DFT results

orthorhombic SrCuO$_2$; GGA-PBE; density of states within about 0.2 eV of the Fermi level: 0.179 states/eV per atom
K$_4$CdAs$_2$ in R-3m; LDA; theoretical band gap: 0.67 eV
Pt$_4$Ni$_2$Ge$_2$Si in Amm2, -2% isotropic strain within the (001) plane; GGA-PBE; density of states within about 0.2 eV of the Fermi level: 0.231 states/eV per atom
TiSSe in P-3m1; SCAN; density of states within about 0.2 eV of the Fermi level: 0.217 states/eV per atom
WVSn$_2$S$_8$ in C2/m, +1.5% uniaxial deformation along [010]; GGA-PBEsol; lattice constant a: 12.24 Å; lattice constant b: 7.703 Å; lattice constant c: 6.508 Å; density: 4.612 g/cm³; mean distance to the nearest neighbour: 2.394 Å; shortest distance from Sn to its first shell of neighbours: 2.601 Å
GeBi$_2$Te$_4$, 2D sheet, +3% in-plane biaxial strain; GGA-PBE; lowest optical phonon at the zone centre (negative if imaginary): -49.60 cm⁻¹
tantalum pentoxide in Pmm2, shear strain of +1.5% between the [001] and [100] directions; HSE06@PBE; theoretical smallest direct gap: 4.470 eV [experiment: unstrained Ta2O5 (Amm2): band gap 4.0 eV (powder, diffuse reflectance)]
Ba$_2$ZrTiO$_6$ in Fm-3m, pressure: 20 GPa; GGA-PBE (remark: doubtful); static dielectric constant: 47.9
Ba2F2ClI in P4mm, -1% uniaxial strain along [110]; GGA-PBEsol; energy relative to the unstrained cell: 0.403 meV/atom; uniaxial stress, positive in tension: -0.468 GPa
NaAuC$_2$N$_2$ in R-3, under biaxial strain of +1% in the (0001) plane, other dimensions fixed; WC; theoretical smallest direct gap: 1.512 eV
Y$_3$GaAs$_4$ in P3m1, pressure: 8 GPa; GGA-PBE; volume: 26.1 Å³ per atom
Mg$_2$CdZnO$_4$ in C2/m, -1% isotropic strain within the (100) plane; CHGNet 0.3.0 (machine-learned potential); volume: 10.8 Å³ per atom